{"compound": "Mg7S5Se2", "space_group": "R-3m", "system": "-0.8% biaxial strain in the (0001) plane", "method": "GGA-PBEsol", "electron band mass [m0]": 0.32}
{"compound": "RbCoGaF6 (rubidium cobalt gallium fluoride)", "space_group": "P-31m", "method": "MACE-MPA-0 (machine-learned potential)", "volume per atom [A^3/atom]": 17.7}
{"compound": "Pb2SnZnS4 (lead tin zinc sulfide)", "space_group": "Pm", "method": "HSE", "volume per atom [A^3/atom]": 28.8}
{"compound": "TiMnRuAl", "space_group": "F-43m", "system": "spins parallel", "method": "GGA-PBEsol", "total magnetic moment per atom [μB per atom]": 0.47}
{"compound": "V2SiN2S2", "space_group": "P-6m2", "method": "LAK", "volume per atom [A^3/atom]": 11.8}
{"compound": "ZrSc3N4 (zirconium scandium nitride)", "space_group": "Pm-3m", "method": "r²SCAN", "cell length a [Å]": 4.525, "ρ_calc [g/cm^3]": 5.056, "mean nearest-neighbor separation [Å]": 2.263}
{"compound": "Mg4SeSTe2", "space_group": "Ama2", "method": "PET-MAD-S 1.6 (machine-learned potential)", "VRH shear modulus G [GPa]": 15.80, "VRH-averaged elastic modulus E [GPa]": 42.19, "largest normal-mode wavenumber at the simulation cell's Brillouin-zone center [cm^-1]": 317.0, "energy per atom referenced to the I-4 atomic arrangement [meV atom⁻¹]": 21.14, "Hill-averaged Poisson ratio": 0.336, "longitudinal wave velocity of the polycrystalline aggregate [km s⁻¹]": 4.369}
{"compound": "TlSe-type InGaSe2", "space_group": "I4/mcm", "system": "at p = 1 GPa", "method": "r²SCAN", "volume per atom [A^3/atom]": 25.3}
{"compound": "intermetallic PdCuIn", "space_group": "P-6m2", "method": "r2SCAN+rVV10", "remark": "doubtful: it includes the strain energy of another functional's geometry", "heat of formation [eV per atom]": -0.27}
{"compound": "Ca2Ir2Al", "space_group": "Immm", "method": "OFR2", "mean density of states in a window of roughly ±0.2 eV centred on EF [states/eV per atom]": 0.426}
{"compound": "dolomite CaMgC2O6", "system": "uniaxial strain ∥ [11-20]: -0.8%", "method": "HSE", "calculated smallest valence-to-conduction band gap at the same k-point [eV]": 7.672}
{"compound": "barium ferroniobate", "space_group": "Fm-3m", "method": "mBEEF", "remark": "not the ground state", "total magnetic moment per atom [μB per atom]": 0.50}
{"compound": "intermetallic W2Ir3Zn", "space_group": "P4/mmm", "method": "r²SCAN", "heat of formation [eV per atom]": -0.32}
{"compound": "U2Nb", "space_group": "I4/mmm", "method": "HSE", "heat of formation [eV per atom]": 0.14}
{"compound": "C16H8N2", "space_group": "P-1", "system": "at p = 1 GPa", "lab value": "C16H8N2 (P-1) at ambient pressure: volume = 10.40 Å³/atom (293 K, diffraction)", "method": "PET-OMat-S+D3(BJ) (machine-learned potential)", "volume per atom [A^3/atom]": 9.5}
{"compound": "Hf5S6Te4", "space_group": "P3m1", "system": "+0.75% equibiaxial strain in (0001)", "method": "r2SCAN+D3(BJ)", "volume per atom [A^3/atom]": 25.7}
{"compound": "Sn5Ge3O8", "space_group": "P4mm", "system": "ordered, space group P4mm, 33% unlike pairs", "method": "r2SCAN+rVV10", "volume per atom [A^3/atom]": 15.8}
{"compound": "intermetallic Fe3Al4", "space_group": "I4/mmm", "method": "GGA-PBEsol", "mean density of states in a window of roughly ±0.2 eV centred on EF [states/eV per atom]": 0.391, "spin polarization ratio near the Fermi energy [%]": 29.67, "largest local magnetic moment (spin contribution) [Bohr magnetons]": 1.815}
{"compound": "beta-InSe", "space_group": "P63/mmc", "system": "-1% uniaxial strain along [0001]", "method": "LDA", "volume per atom [A^3/atom]": 28.3}
{"compound": "intermetallic Ni2Co4Pd", "space_group": "R3m", "method": "GGA-PBEsol", "ρ_calc [g/cm^3]": 9.801, "mean nearest-neighbor separation [Å]": 2.443, "cell length a [Å]": 2.515, "lattice parameter c [Å]": 42.63, "average nearest-neighbor distance at the 12-coordinate Ni site [Å]": 2.484}
{"compound": "PbHgSe2", "space_group": "I-42d", "system": "on the lattice of CdHgSe2", "method": "HSE", "calculated smallest valence-to-conduction band gap at the same k-point [eV]": 1.776}
{"compound": "BaTiS4", "space_group": "C2/c", "system": "+1% biaxial strain in the (100) plane", "method": "MACE-MPA-0 (machine-learned potential)", "volume per atom [A^3/atom]": 28.1}
{"compound": "Ag3P11 (silver phosphide)", "space_group": "Cm", "method": "GGA-PBEsol", "directionally averaged hole effective mass (harmonic mean) [m0]": 0.321}
{"compound": "Sc4TaCd5", "space_group": "P4/mmm", "method": "WC", "mean density of states in a window of roughly ±0.2 eV centred on EF [states/eV per atom]": 0.965}